Formula, Functional, ΔEf [eV/atom], experimental value
TiAl3-type TaPd3, PET-MAD-S 1.6 (machine-learned potential), -0.47, formation enthalpy = -144.4 kJ/mol (direct synthesis calorimetry at 1473 K)